First-principles data

formula	symmetry	case	measured	functional	remark	result
A-type yttrium oxide	No. 164	-	Y2O3 (Ia-3): volume 14.89 Å³/atom (diffraction)	DFT-PBE	-	volume 13.8 Å³/atom
LuAgF4	R-3m	-	-	DFT-PBE	doubtful	mean distance to the nearest neighbour 2.275 Å; lattice constant a 3.934 Å; lattice constant c 20.12 Å; mean distance from the Lu site to its 8 nearest neighbours 2.275 Å
In5Sc3N8	P-4	-	-	SevenNet-l3i5 (machine-learned potential)	-	shear modulus (Hill average) 42.89 GPa; Young's modulus (Hill average) 115.6 GPa; energy relative to the Cmm2 order -1.755 meV/atom
ScInAl2N4	P1	P1 order with 67% unlike pairs	-	DFT-PBEsol	-	mean electron mass 0.29 m_e
tetragonal I6 Li1 Na1 O16	No. 81	-	-	DFT-PBE	doubtful: the cell's symmetry or starting geometry may have kept it from a lower structure	shortest distance from Li to its first shell of neighbours 2.282 Å; longest distance from Li to its first shell of neighbours 2.282 Å
cubic Fe4 La1 P12	No. 204	-1.6% axial strain in the [111] direction	unstrained Fe4 La1 P12 (Im-3): band gap 0 eV (a metal, no gap)	DFT-PBE	-	calculated band gap 0.00 eV
Mn3Fe8Co	R32	-2.25% uniaxial strain along [1-100]	-	DFT-PBEsol	-	density of states within about 0.4 eV of the Fermi level 1.269 states/eV per atom; energy relative to the unstrained cell 8.028 meV/atom; uniaxial stress, positive in tension -11.71 GPa
TaNbCo4	R-3m	no spin	-	DFT-PBEsol	-	lattice constant a 4.703 Å; lattice constant c 23.05 Å; density 11.50 g/cm³; mean distance to the nearest neighbour 2.485 Å
monoclinic La2 Lu1 O6 Y1	No. 6	(100) plane strained biaxially by -1.6%	-	DFT-PBE	-	volume 14.8 Å³/atom
Ru2Co2PdSi10	R3m	-	-	MACE-MPA-0 (machine-learned potential)	without LO-TO splitting	top optical phonon 357 cm-1
monoclinic Al1 Cl2 P2 Sb1	No. 10	-	-	DFT-PBEsol	-	density of states within about 0.2 eV of the Fermi level 0.240 states/eV per atom
cubic Ga4 N3 P1	No. 215	-	-	DFT-PBEsol	-	volume 13.3 Å³/atom